Simulation summary

We ran r²SCAN+rVV10 on B2C2Sr (space group #127) and found that its heat of formation is -0.38 eV atom⁻¹.
When BiClO2Sr (space group #107) is calculated with HSE06 with spin-orbit coupling, the HSE06 single-axis weight of the spin polarisation at the bottom of the conduction band is 50 %, the CBM spin splitting (HSE06) is 247 meV, the HSE06+SOC band gap is 2.91 eV, the HSE06 spin-splitting energy ΔE at the VBM is 8 meV, the Rashba parameter at the conduction band minimum (HSE06) is 1.56 eV Å and the HSE06-calculated overall uniaxial share of spin polarisation at the conduction band edge is 50 %. In the lab, BiClO2Sr (Cmcm) shows a band gap of 3.5 eV (powder).
We ran r2SCAN on KOS2Ti2 (space group #123) and found that its atomic volume is 19.1 Å^3/atom.
When BaGa2In2 (space group #139) is calculated with PBEsol, the atomic volume is 25.1 Å^3/atom.
When Ru3SnC (space group Pm-3m) is calculated with r²SCAN, for the best-conducting or the mean polarisation, the lowest plasmon energy for the electric field along the most conductive direction or averaged over directions is 21.35 eV.
When L12 AuPd3 (space group #221) is calculated with r2SCAN (remark: the magnetic order is undecided), the magnetization M is 0.19 μB/atom.
When BeO6Si2Zn (space group #148) is calculated with r²SCAN+rVV10, the magnetization M is 0.00 μB/atom.
We ran r²SCAN+D4 on CuLiSe4W (space group #23) and found that its CBM effective mass is 1.09 m_0.
When As2CaO6 (space group #162) is calculated with r²SCAN+rVV10, the crystallographic density Dx is 4.64 g/cm^3, the energy relative to the most stable decomposition products is -96 meV per atom and the cohesive energy per atom is 4.82 eV atom⁻¹.
When Cd2ClP (space group #122) is calculated with r²SCAN+rVV10, the heat of formation is -0.57 eV atom⁻¹.
We ran r2SCAN on CsGaO2 (space group #122) and found that its magnetization M is 0.00 μB/atom.
When Ge2O12TiZr3 (space group #5) is calculated with PBE0, the atomic volume is 10.5 Å^3/atom.
We ran r2SCAN on MnN2W (space group #160) and found that its magnetization M is 0.00 μB/atom.
We ran PBEsol on LiSn2 (space group #123) and found that its heat of formation is -0.24 eV atom⁻¹.
When SrCaGe (space group Pnma) is calculated with HSE06, the calculated energy band gap is 0.86 eV.
When YPd3H (space group P63/mmc) is calculated with r²SCAN, harmonic, the lowest zone-centre optical mode frequency calculated with r2SCAN (negative if imaginary) is 93 cm⁻¹, the highest zone-centre mode frequency from r²SCAN, neglecting LO–TO splitting is 1131 cm⁻¹, the ω_min at cell-doubling q-points (r2SCAN, negative if imaginary) is 57 cm⁻¹, the r2SCAN imaginary soft-mode frequency (most negative value, 0 if none) is 0 cm⁻¹, the upper limit of the r2SCAN phonon spectrum is 1149 cm⁻¹ and the r2SCAN phonon frequency averaged over all modes is 302 cm⁻¹.
We ran r2SCAN on CdF4Na2 (space group #122) and found that its ε_inf is 2.24, its frequency of the lowest-lying optic mode at the zone centre is 81 cm⁻¹ and its highest zone-centre phonon wavenumber with the longitudinal-optical (LO) correction is 431 cm⁻¹.
When K2NaNbO4 (space group #38) is calculated with r2SCAN, the heat of formation is -2.21 eV atom⁻¹.
We ran r2SCAN on β-diantimony tetroxide and found that its minimum direct band gap in r2SCAN (starting point of the model) is 2.96 eV. Measurements on SbO2 (Pna21) find a band gap of 3.26 eV (powder, UV-vis absorption at room temperature).
We ran r²SCAN+rVV10 on HfZr2N4 (space group R-3m) and found that its static dielectric constant κ is 64.0.
When B2BaRh2 (space group #139) is calculated with r²SCAN, from the Fermi surface, the direction-averaged plasma frequency is 3.12 eV.
We ran r2SCAN on AgTaF6 (space group R-3) and found that its crystallographic density Dx is 5.17 g/cm^3, its energy relative to the most stable decomposition products is 6 meV per atom and its cohesive energy per atom is 4.97 eV atom⁻¹.
When AgMgInCl6 (space group P312) is calculated with HSE06, the calculated smallest valence-to-conduction band separation at the same k-point is 3.96 eV.
We ran r²SCAN+rVV10 on KScTe2 (space group #140) and found that its heat of formation is -1.32 eV atom⁻¹.
When zinc telluride (ZnTe) is calculated with r2SCAN, the atomic volume is 28.6 Å^3/atom. When it is measured, the volume is 28.08 Å³/atom (diffraction).
When Ga2AsSeBr (space group Cmc21) is calculated with rev-vdW-DF2, the heat of formation is -0.53 eV atom⁻¹.
We ran r2SCAN on IrY3 (space group #62) and found that its heat of formation is -0.60 eV atom⁻¹.
We ran PBEsol on NaSrAu4 (space group Imm2) and found that its magnetization M is 0.00 μB/atom.
We ran r²SCAN+rVV10 on HNa3Te (space group #221) and found that its heat of formation is -0.80 eV atom⁻¹.
When BCsF2O (space group #36) is calculated with HSE06, the calculated energy band gap is 7.05 eV.
We ran r2SCAN on AuCsRb (space group #12) and found that its heat of formation is -0.24 eV atom⁻¹.
We ran r2SCAN on BeCNb (space group #187) and found that its heat of formation is -0.25 eV atom⁻¹.